Calculated properties

Sr3GaAs3 [Pnma] was studied in r2SCAN+rVV10, where its E_form equals -1.2 eV atom⁻¹.

Within DFT-r2SCAN, Sr2PbV2O8 [R3m] is found to have an E_form of -2.8 eV atom⁻¹.

Within DFT-r2SCAN, CaYNi4P4 [P4/mmm] is found to have an E_form of -1.0 eV atom⁻¹.

In experiments on Sr5Si3 (I4/mcm), the formation enthalpy is -350 kJ/mol (powder, 298 K, Knudsen effusion mass spectrometry and weight loss). Within DFT-r2SCAN, Sr5Si3 [I4/mcm] is found to have an E_form of -0.5 eV atom⁻¹.

C7H10N2O [Pca21] was studied in r2SCAN+rVV10, where its E_form equals -0.2 eV atom⁻¹.

P3N3Cl3F3 [Cmc21] was studied in r2SCAN+rVV10, where its E_form equals -1.3 eV atom⁻¹.

Tl2Cu3FeTe4 [C222] was studied in r2SCAN+rVV10, where its E_form equals -0.2 eV atom⁻¹.

Within DFT-r2SCAN, Zr3NiPd3As4 [Pm] is found to have an E_form of -0.9 eV atom⁻¹.